Calculations on Sr2NiIn2 (C2/m, monoclinic) with r2SCAN yield a permittivity at 633 nm (ε1) of -6.4 and a permittivity at 633 nm (ε2) of 13. With r2SCAN+rVV10, we obtain for C15H18N4O2 (P-1, triclinic) an electron density of states mass of 7.3 m_e, an effective density of conduction states at 300 K of 4.9e+20 per cm³, a distance to the next conduction band of 0.04 eV, a hole density of states mass of 12 m_e, an effective density of valence states at 300 K of 1.1e+21 per cm³ and a distance to the next valence band of 0.10 eV. Calculations on YRh5P2 (Immm, orthorhombic) with r2SCAN yield an electrons per atom (filled shells, Y 4d) of 1.9, a band centre from the Fermi level (filled shells, Y 4d) of -2.73 eV, an electrons per atom (filled shells, Rh 4d) of 8.2, a band centre from the Fermi level (filled shells, Rh 4d) of -2.83 eV, an electrons per atom (filled shells, P 3p) of 3.4 and a band centre from the Fermi level (filled shells, P 3p) of -5.44 eV. Calculations on C12H9CdN3O4 (P-1, triclinic) with r2SCAN+rVV10 yield a hole mass (at 12° from b) of 14 m_e, a hole mass (at 17° from [10−1]) of 15 m_e and a hole mass (at 4° from [101]) of 42 m_e. Calculations on AgSnSe2 (R-3m, rhombohedral) with r2SCAN yield a resistivity times mean free path along worst axis of 22.6 ×10⁻¹⁶ Ω m². With r2SCAN, we obtain for CrRh8 (I4/mmm, tetragonal) a log moment slope with log volume of 3.43 and a hydrostatic bulk modulus of 251 GPa. Calculations on La2YRhPd2Sn3 (Amm2, orthorhombic) with r2SCAN yield a colour CIELAB (L*) of 75, a colour CIELAB (a*) of 1, a colour CIELAB (b*) of 0.00 and a colour CIELAB (C*) of 1. With r2SCAN, we obtain for Ta3Ga7 (C2/m) a permittivity at 633 nm (ε1) of 5.2 and a permittivity at 633 nm (ε2) of 23. With r2SCAN, we obtain for Dy2AlGe2 (P4/mbm, tetragonal) a quadrupole coupling size (Ge) of 50.7 MHz and a highest NQR line (Ge) of 8.33 MHz. With r2SCAN+U, we obtain for Ca2Fe3O8 (P-1, triclinic) an energy of formation of -2.00 eV/atom. Calculations on FeSb2O6 (P42/mnm, tetragonal) with r2SCAN+U yield a bulk over shear modulus of 2.00, a longitudinal sound speed of 7.18 km/s, a transverse sound speed of 3.93 km/s, a mean sound speed of 4.38 km/s, a Debye temperature of 579 K and a minimum lattice thermal conductivity of 1.6 W/(m K). With r2SCAN+rVV10, we obtain for Ba2S (P42/mnm, tetragonal) an electrons per atom (filled shells, Ba 5p) of 6.0, a band centre from the Fermi level (filled shells, Ba 5p) of -14.68 eV, an electrons per atom (filled shells, S 3p) of 5.5 and a band centre from the Fermi level (filled shells, S 3p) of -3.96 eV. Calculations on Sc2Au3Al5 (Cmc21) with r2SCAN yield an electrons per atom (filled shells, Sc 3d) of 1.9, a band centre from the Fermi level (filled shells, Sc 3d) of -1.97 eV, an electrons per atom (filled shells, Au 5d) of 9.5, a band centre from the Fermi level (filled shells, Au 5d) of -6.06 eV, an electrons per atom (filled shells, Al 3p) of 2.4 and a band centre from the Fermi level (filled shells, Al 3p) of -3.59 eV. Calculations on Li2AgSb (F-43m) with r2SCAN + SOC yield a valence split off energy of 0.52 eV, a valence spin splitting of 0.00 meV and a conduction spin splitting of 0.00 meV. With r2SCAN, we obtain for V12CoSi3 (Pmmm, orthorhombic) a bulk modulus of 212 GPa. Calculations on CrFe2Ni (I4/mmm, tetragonal) with r2SCAN yield a nearest neighbours (Cr–Ni) of 2.52 Å and a nearest neighbours (Fe–Fe) of 2.52 Å. With r2SCAN, we obtain for CeCu2Si2 (I4/mmm, tetragonal) a permittivity at 633 nm (ε1) of 2.5 and a permittivity at 633 nm (ε2) of 22. With r2SCAN+rVV10, we obtain for NaAg2SbCl6 (R3, rhombohedral) a mean Bader charge (Na) of 0.89 e, a mean Bader charge (Ag) of 0.62 e, a mean Bader charge (Sb) of 1.71 e and a mean Bader charge (Cl) of -0.64 e. With r2SCAN+rVV10, we obtain for La2SbTe (R-3m, rhombohedral) a states at the Fermi level per eV per atom of its element (La 5d) of 0.66, a states at the Fermi level per eV per atom of its element (La 4f) of 0.12, a states at the Fermi level per eV per atom of its element (Sb 5s) of 0.002, a states at the Fermi level per eV per atom of its element (Sb 5p) of 0.076, a states at the Fermi level per eV per atom of its element (Te 5s) of 0.003 and a states at the Fermi level per eV per atom of its element (Te 5p) of 0.065. With r2SCAN+U, we obtain for Li3MnV(P2O7)2 (P1, triclinic) a hole mass (at 12° from a) of 3.9 m_e and a hole mass (at 12° from [1−1−1]) of 18 m_e. Calculations on CaCuScTeSe2 (Cmcm, orthorhombic) with r2SCAN yield an electrons per atom (filled shells, Cu 3d) of 9.8, a band centre from the valence band top (filled shells, Cu 3d) of -2.72 eV, an electrons per atom (filled shells, Sc 3d) of 1.7, an electrons per atom (filled shells, Te 5s) of 1.8, a band centre from the valence band top (filled shells, Te 5s) of -11.60 eV and an electrons per atom (filled shells, Te 5p) of 4.9. Calculations on Au4Al (I4/m, tetragonal) with r2SCAN yield a volume of 17.0 Å³/atom. Experimentally, Au4Al (P213) has a volume of 16.59 Å³/atom (diffraction). With r2SCAN, we obtain for Sc4SiCSb (Cmcm, orthorhombic) (remark: metallic, and in good metals electrons carry most of the heat) a bulk over shear modulus of 1.63, a longitudinal sound speed of 6.39 km/s, a transverse sound speed of 3.71 km/s, a mean sound speed of 4.11 km/s, a Debye temperature of 452 K and a minimum lattice thermal conductivity of 1.0 W/(m K). Calculations on La3PdAg3 (Imm2) with r2SCAN yield a field gradient Vzz (Pd) of -10.8 ×10²¹ V/m², a field gradient's asymmetry (Pd) of 0.93, a quadrupole coupling size (Pd) of 172 MHz and a highest NQR line (Pd) of 46.1 MHz.